DFT-LDA run on InGaN2 in P-4m2, under biaxial strain of +0.5% in the (001) plane finished: theoretical Eg^dir = 0.388 eV; vs experimental value: In0.5Ga0.5N (alloy, wurtzite, P63mc): band gap 1.75 eV (film, 295 K, optical absorption)
DFT-LDA run on Sc3InN4 in Cmmm finished: theoretical Eg^dir = 0.699 eV
WC run on InLiZnS2 in I-4m2 finished: theoretical Eg^dir = 1.349 eV
GW (G0W0@PBE) run on Li2SrTa2O7 in I4/mmm finished: theoretical Eg^dir = 4.161 eV; vs experimental value: Li2SrTa2O7 (Cmcm): optical gap 3.9 eV (roughly, at an unstated temperature, by diffuse reflectance, on a powder)
HSE06@PBE run on Bi6Te5Se in P3m1, under biaxial strain of -3% in the (0001) plane, other dimensions fixed (remark: doubtful: the k-points may have missed a band edge, or a crossing of bands) finished: theoretical Eg^dir = 0.252 eV
HSE06@PBE run on monoclinic HfO2 in P21/c, +2.4% biaxial strain in the (001) plane finished: theoretical Eg^dir = 5.893 eV; vs experimental value: unstrained HfO2 (monoclinic, P21/c): smallest direct gap 5.61 eV (powder, 300 K, diffuse reflectance)
DFT (PBEsol) run on Hg2SeTe in P3m1, -1.2% uniaxial strain parallel to [11-20] (remark: doubtful: the gap is so narrow that the bands may be crossed or inverted) finished: theoretical Eg^dir = 0.046 eV
DFT-LDA run on HfZrCl8 in P2, under biaxial strain of +2% in the (100) plane finished: theoretical Eg^dir = 3.516 eV
GW (G0W0@PBE) run on Li2As3 in C2/m finished: theoretical Eg^dir = 1.041 eV
DFT (PBE) run on LaYHf2O7 in Imma finished: theoretical Eg^dir = 3.813 eV
HSE06 hybrid DFT run on Sc2GeSiO7 in Cm finished: theoretical Eg^dir = 6.629 eV
PBE0@PBE run on Mg2CdPAs in P3m1, under biaxial strain of -1.2% in the (0001) plane finished: theoretical Eg^dir = 1.888 eV